We ran GAM on Ba$_{2}$AuS$_{2}$Br (R-3m, no. 166) (remark: doubtful) and found that its hole mass (harmonic mean over directions) is 3.489 m_e.
When CaSnO3 (R-3) is calculated with MS-B86bl, the calculated widest gap near the Fermi level is 3.565 eV and the calculated gap between filled and empty levels is 3.565 eV. As measured, it has a band gap of 4.4 eV (powder, optical absorption).
When a niobium-for-indium substitution ($\mathrm{Nb_{In}}$) in indium(III) nitride (F-43m, no. 216) (on 1 of 16 sublattice sites) is calculated with GGA-PBEsol (remark: doubtful), the net spin moment of the cell is 0.406 μB and the largest spin moment on one atom is 0.029 μB.
We ran GGA-PBEsol on a neutral O interstitial in BaMg2FeH8 (P-3m1) (36-atom cell, from the pure elements) and found that its formation energy is -3.59 eV.